Calculations on Lu2RuO6 [P-1] with HSE06 yield a calculated band gap of 2.11 eV.
With r2SCAN+rVV10, we obtain for VSI [P2₁/m] a cell volume per atom of 25.6 Å³/atom.
With r2SCAN+rVV10, we obtain for Ge2Te [P3m1] a mass density of 5.90 g/cm³, a decomposition energy (negative if stable) of 39 meV atom⁻¹, a cohesive energy E_c of 3.55 eV/atom and a density of states at the Fermi level of 0.11 per eV per atom.
With r2SCAN, we obtain for Zr3NbNi2 [Fd-3m] a magnetization M of 0.00 Bohr magnetons per atom.
Calculations on Bi2FeO5 [P1] with r2SCAN+U+rVV10 yield a mass density of 8.78 g/cm³.
Calculations on KAl₂TaO₆ [Pna2₁] (spin polarisation off) with r2SCAN yield a calculated band gap of 4.18 eV.
Calculations on InC [Pcc2] with r2SCAN+rVV10 yield a mass density of 6.01 g/cm³, a decomposition energy (negative if stable) of 18 meV atom⁻¹, a cohesive energy E_c of 5.16 eV/atom and a density of states at the Fermi level of 0.23 per eV per atom.
Calculations on KNa₁₃LaTcSi₄O₂₀ [P1] with HSE06 yield a calculated lowest direct bandgap of 1.87 eV and a calculated electronic band gap E_g with SOC included of 1.87 eV.
Calculations on La₄CuO₇ [C2/m] with HSE06 yield a cell volume per atom of 15.1 Å³/atom.
Calculations on SbAsS₃ [Pnma] with HSE06+D3 yield a calculated lowest direct bandgap of 1.27 eV and a mass density of 4.51 g/cm³. Experimentally, SbAsS3 (getchellite, P21/c) has a density of 3.92 g/cm³.
Calculations on Rb₃Fe₂GaO₆ [P222₁] with r2SCAN yield a cell volume per atom of 16.6 Å³/atom.
With r2SCAN, we obtain for Mn₂CuGa [P4/mmm] a bulk modulus B of 96 GPa.
With r2SCAN, we obtain for ordered Mg₁.₅Cd₀.₅Pb [P4̄m2] a mass density of 6.18 g/cm³, a cohesive energy E_c of 2.06 eV/atom and a density of states at the Fermi level of 0.104 per eV per atom.
With r2SCAN+U, we obtain for LiCuMnSnO₄ [I4̄] a shear modulus of elasticity of 19 GPa and an elastic modulus of 54 GPa.
With r2SCAN+rVV10, we obtain for CoRhBi [P6₃/mmc] a magnetization M of 0.00 Bohr magnetons per atom.
With r2SCAN, we obtain for Y₂MgCo₅Ni₄ [Cm] a magnetization M of 0.70 Bohr magnetons per atom.
Calculations on Mn3WO6 [Pc] with r2SCAN+U yield a maximum local magnetic moment of 4.16 μB, a magnetisation μ_0M of 0.00 T and a ferromagnetic stabilization energy relative to the lowest competing magnetic order of -26 meV per magnetic atom. Measurements on Mn3WO6 (Ni3TeO6-type, R3) find an ordered moment of 4.4 μB (for Mn, 5 K, neutron powder diffraction).
With r2SCAN, we obtain for Ca₂YFe₄Cu₂Ge₆ [I4/mmm] (remark: the magnetic order is undecided) a maximum local magnetic moment of 2.78 μB, a magnetisation μ_0M of 0.48 T, an absolute value of the spin polarization at E_F of 26 % and a ferromagnetic stabilization energy relative to the lowest competing magnetic order of 1 meV per magnetic atom.
With r2SCAN, we obtain for Hf₆Zr₂C [Pmn2₁] (spin polarisation off) an E_form of -0.21 eV/atom.
Calculations on Fe₄C [I4/mmm] with r2SCAN yield a magnetization μ_0M (r2SCAN) of 2.29 T.
With r2SCAN+rVV10, we obtain for the (20-1) surface of InSe [C2/m] a surface energy of 0.30 J m⁻².
With r2SCAN+rVV10, we obtain for the ordered Hg₀.₅Zn₀.₅SnSb₂(211) surface [I4̄] a surface energy of 0.57 J m⁻².
Calculations on MgReN₃ [P2₁] with r2SCAN yield an E_form of -0.34 eV/atom.
With r2SCAN, we obtain for the As₂O₃F₄(111̄) surface [C2/c] a surface energy of 0.02 J m⁻².
Calculations on TiV₂O₄ [P3̄m1] with r2SCAN+U yield a maximum local magnetic moment of 2.21 μB, a magnetisation μ_0M of 0.00 T and a ferromagnetic stabilization energy relative to the lowest competing magnetic order of -204 meV per magnetic atom.
With r2SCAN, we obtain for Fe₂PdAg [P4/mmm] (remark: the magnetic order is undecided) a maximum local magnetic moment of 3.25 μB, a magnetisation μ_0M of 0.62 T, an absolute value of the spin polarization at E_F of 13 % and a ferromagnetic stabilization energy relative to the lowest competing magnetic order of -1 meV per magnetic atom.
With AMSET (on r2SCAN's bands), we obtain for Li₂Mg₄BiSbTe₂ [Cm] (light: sun, lifetime: 1, gap: HSE06, bands: semilocal) an electron mobility in the cell of 122.4 cm² V⁻¹ s⁻¹ and a hole drift mobility in the PV cell of 116.0 cm² V⁻¹ s⁻¹.
With r2SCAN+U, we obtain for double perovskite Ca₂FeOsO₆ a cell volume per atom of 11.4 Å³/atom.
Calculations on NaFeS₂ [I4/mcm] with r2SCAN yield a magnetization M of 0.00 Bohr magnetons per atom.
Calculations on Gd2MgO4 [Pbam] with r2SCAN yield a maximum local magnetic moment of 6.85 μB, a magnetisation μ_0M of 0.00 T and a ferromagnetic stabilization energy relative to the lowest competing magnetic order of -2 meV per magnetic atom.
With r2SCAN, we obtain for Y₄CoSi₂ [P2₁] a mass density of 4.76 g/cm³, a decomposition energy (negative if stable) of 39 meV atom⁻¹, a cohesive energy E_c of 4.95 eV/atom and a density of states at the Fermi level of 0.42 per eV per atom.
With r2SCAN, we obtain for CoCu [P6̄m2] a bulk modulus B of 182 GPa.